Crystal, Symmetry, Case, Functional, Remark, Result, experimental value
orthorhombic ordered AlP₀.₇₅Sb₀.₂₅, Amm2, -, GGA-PBEsol, -, computed minimum direct energy gap 0.400 eV, -
monoclinic Pd₃PtSn₄, Pm, -, HSE06, -, computed E_gap 0.00 eV, -
tetragonal ordered NaMgP₀.₅Sb₀.₅, P4mm, -, PBEsol on HSE06 bands with spin–orbit coupling, -, "mean mobility of electrons over crystal directions at 300 K 136.0 cm² V⁻¹ s⁻¹; electron mobility (⊥ c, 300 K) 142.3 cm² V⁻¹ s⁻¹; c-axis component of the electron mobility tensor at 300 K 123.4 cm² V⁻¹ s⁻¹; directionally averaged hole mobility at 300 K 36.04 cm² V⁻¹ s⁻¹; hole mobility perpendicular to the c axis at 300 K 47.63 cm² V⁻¹ s⁻¹; mobility of holes in the c direction at 300 K 12.87 cm² V⁻¹ s⁻¹", -
rhombohedral Sc₂YAl₂N₅, R3m, -, PET-OMAD-S (machine-learned potential), -, lowest q = 0 optical phonon frequency ν_opt (minus sign if imaginary) 111.0 cm-1; directionally averaged lattice thermal conductivity κ_L at 300 K 7.939 W m-1 K-1; phonon thermal conductivity perpendicular to the c-axis at 300 K 8.423 W m-1 K-1; lattice thermal conductivity parallel to c (300 K) 6.970 W m-1 K-1; Tr(κ_L)/3 at 300 K with zero isotopic mass variance 7.940 W m-1 K-1, -
tetragonal TaNb₂Mo₂Rh, I4mm, at 8 GPa, r²SCAN, -, lowest q = 0 optical phonon frequency ν_opt (minus sign if imaginary) 75.93 cm-1, -
NbMnPt2, I4/mmm, -, HSE06, not the ground state, atomic volume 15.6 A^3/atom, -
ZrNbAlC, P-3m1, -, SevenNet-0 (machine-learned potential), -, Debye temperature from elastic constants 385.1 K, -
monoclinic CuCdGaS₃, Cm, -1.5% biaxial strain in the (001) plane, r²SCAN, -, maximum distance from Ga to its first-shell neighbors 2.347 Å; (001) out-of-plane strain 1.662 %, -
HfZr2Ti3Nb3Pd3, Cmm2, -, PET-OMat-S (machine-learned potential), -, isotropic aggregate V_S 2.171 km s⁻¹; Debye temperature from elastic constants 277.8 K, -
tetragonal Sc₂Se, P4/nmm, -, HSE06, -, computed E_gap 0.00 eV, -
AgCd2GaS4, Pmn21, -, SG4, -, atomic volume 22.9 A^3/atom, "volume 23.30 Å³/atom (293 K, diffraction)"
tetragonal Ta₂Cu, I4/mmm, -, PET-OMat-S (machine-learned potential), without LO-TO splitting, highest phonon wavenumber at q = 0 (without LO–TO splitting) 189 cm-1, -